Simulation summary

* ZrSnS₄ (C2/m), sheet, layer count 2: HSEsol computed lowest direct bandgap 1.568 eV
* rhombohedral bismuth(III) selenide (R3̄m), sheet, layer count 2: HSE06@PBE computed lowest direct bandgap 0.867 eV [experiment: Bi2Se3 (tetradymite-type, 6 quintuple layers, R-3m): optical gap 0.5 eV (few layers, film, 6 layers, optical absorption)]
* low cristobalite (silicon dioxide), (001) face, t_film = 15.5 Å: PBE+D3 computed lowest direct bandgap 3.930 eV [experiment: bulk SiO2 (P42/mnm): optical gap 8.75 eV (single crystal, 290 K, optical absorption threshold)]
* AuAlAsBr (Cc), (010) surface, 18.2 Å film: PBEsol computed lowest direct bandgap 1.641 eV
* cesium chloride, (001) film, ~11 Å thick, outermost Cs replaced by Ag: HSE06 computed lowest direct bandgap 2.621 eV
* CdPSe₃ (R3̄), sheet, layer count 1: r2SCAN+D3(BJ) (remark: doubtful) computed lowest direct bandgap 2.230 eV
* ordered InSe₀.₅S₀.₅ (P6₃mc), sheet, layer count 1: r2SCAN+D3(BJ) computed lowest direct bandgap 2.206 eV
* Al₃PAs₂ (112̄0) (P3m1), t_film = 5.9 Å: r2SCAN+D3(BJ) computed lowest direct bandgap 0.662 eV
* chalcopyrite AGSe (110), t_film = 4.2 Å: HSE06@PBE computed lowest direct bandgap 3.353 eV [experiment: bulk AgGaSe2 (chalcopyrite, I-42d): band gap 1.8 eV (298 K, direct)]
* Al2PAs (R3m), (11-20) surface, 3.9 Å film: PBEsol computed lowest direct bandgap 2.171 eV
* CdZn₂SeTe₂ (P3m1): GLLB-SC computed lowest direct bandgap 0.725 eV
* rock-salt SrS (Fm-3m), (001) surface, 12.1 Å film: HSE06 computed lowest direct bandgap 3.552 eV [experiment: bulk SrS (NaCl structure, Fm-3m): smallest direct gap 4.83 eV (2 K, at X)]
* Ge2STe (R3m), (11-20) surface, 4.0 Å film: PBE computed lowest direct bandgap 1.033 eV
* A-type lutetia (0001), t_film = 17.2 Å: HSE06@PBE computed lowest direct bandgap 5.668 eV [experiment: bulk Lu2O3 (cubic, Ia-3): band gap 5.8 eV]
* tetradymite-type Sb2SeTe2 (R-3m), sheet, 2 layers: LDA (VWN) computed lowest direct bandgap 0.413 eV [experiment: bulk Sb2SeTe2 (R-3m): band gap 0.34 eV (296 K, optical transmission)]
* 4H-germanium (0001) (P6₃/mmc), 6.6 Å thick hydrogen-passivated film: HSEsol computed lowest direct bandgap 1.407 eV
* GeSc₂SeTe₃ (100) (Imm2), t_film = 8.7 Å: r2SCAN computed lowest direct bandgap 0.655 eV
* HfZrSe4 (P21/m), (010) surface, 5.9 Å film: r2SCAN computed lowest direct bandgap 0.846 eV
* brookite titania (010), t_film = 13.8 Å: HSE06 computed lowest direct bandgap 3.793 eV [experiment: bulk TiO2 (brookite, Pbca): band gap 3.2 eV (direct)]
* lithium gallium oxide (001) (P4₁2₁2), t_film = 4.8 Å: HSE06@PBE computed lowest direct bandgap 4.242 eV [experiment: bulk LiGaO2 (Pna21): band gap 5.2 eV]
* chalcopyrite Ga2PAs (I-42d), (110) surface, 13.7 Å film: HSE06@PBE computed lowest direct bandgap 1.907 eV [experiment: GaP0.5As0.5 (alloy, F-43m): smallest direct gap 2.04 eV (polycrystal, 1e+17 carriers per cm³, 300 K, electroreflectance)]
* PbSe (Cmcm), sheet, 1 layer: rev-vdW-DF2 computed lowest direct bandgap 1.272 eV [experiment: bulk PbSe (rocksalt, Fm-3m): smallest direct gap 0.29 eV (300 K, direct)]
* Al3PAsSb (P3m1), (11-20) surface, 6.2 Å film: HSE06+D3(BJ) computed lowest direct bandgap 0.747 eV
* SiGe2N4 (P21/m), (010) surface, 7.6 Å film: WC computed lowest direct bandgap 0.957 eV